Cu6La4MnS10 (P-1), at the r²SCAN equilibrium geometry; r²SCAN0; calculated minimum direct energy gap 3.41 eV
marcasite-type ruthenium diarsenide (Pnnm), at the r²SCAN equilibrium geometry; QSGW; calculated minimum direct energy gap 1.28 eV
Cu2O5S2Sc2Sr3 (I4/mmm); LDA; calculated minimum direct energy gap 2.00 eV [measured: band gap 3.11 eV (powder, diffuse reflectance)]
scheelite-type BaWO4 (I41/a), on the r2SCAN structure; GLLB-SC; calculated minimum direct energy gap 7.42 eV